{"compound": "orthorhombic Na₂FeF₄", "space_group": "Pbam", "method": "r2SCAN+U", "ρ [g/cc]": 3.43, "energy relative to competing phases [meV atom⁻¹]": -11}
{"compound": "orthorhombic Cs₂Mg₃Se₄", "space_group": "Ibam", "system": "no spin", "method": "GGA-PBE", "formation energy from the elements [eV atom⁻¹]": -1.31}
{"compound": "CsLiMoO4", "space_group": "F-43m", "method": "r²SCAN", "mean atomic volume [Å³ per atom]": 22.3}
{"compound": "tetragonal NiCu₃Sb₂", "space_group": "P4̄m2", "method": "r²SCAN", "magnetization M [μB per atom]": 0.00}
{"compound": "HfMnP", "space_group": "P-62m", "method": "GGA-PBEsol", "magnetization M [μB per atom]": 0.07, "lab value": "HfMnP (orthorhombic TiNiSi-type, Pnma): saturation moment per atom 0.6667 μB (2 K, magnetometry)"}
{"compound": "tetragonal Ta₅Ni₄P₄", "space_group": "I4/m", "method": "r²SCAN", "ρ [g/cc]": 12.25, "energy relative to competing phases [meV atom⁻¹]": -68, "cohesive energy E_c [eV atom⁻¹]": 6.38, "electronic DOS g(E_F) [per eV per atom]": 0.35}
{"compound": "orthorhombic CsMnBr₄", "space_group": "C222₁", "method": "r2SCAN+U", "formation energy from the elements [eV atom⁻¹]": -1.25}
{"compound": "rhombohedral Ni₃In₂S₂", "space_group": "R3̄m", "method": "r²SCAN", "modulus of rigidity [GPa]": 41, "Young's modulus E [GPa]": 105}
{"compound": "Li2CN2", "space_group": "I4/mmm", "method": "HSE", "mean atomic volume [Å³ per atom]": 11.7, "lab value": "volume 11.78 Å³/atom (diffraction)"}
{"compound": "orthorhombic Li₂UO₄", "space_group": "Pbam", "method": "r²SCAN", "ρ [g/cc]": 6.43, "energy relative to competing phases [meV atom⁻¹]": 20, "cohesive energy E_c [eV atom⁻¹]": 5.75}
{"compound": "orthorhombic MgMn₂Ni₃As₃", "space_group": "Imm2", "method": "r²SCAN", "formation energy from the elements [eV atom⁻¹]": -0.42}
{"compound": "monoclinic HgBO₂", "space_group": "C2/c", "method": "r2SCAN+rVV10", "formation energy from the elements [eV atom⁻¹]": -1.71}